First-principles data

Y2O3 (space group P42/mcm); PBEsol; volume 16 Å³ per atom [measured: Y2O3 (Ia-3): volume = 14.87 Å³/atom (diffraction)]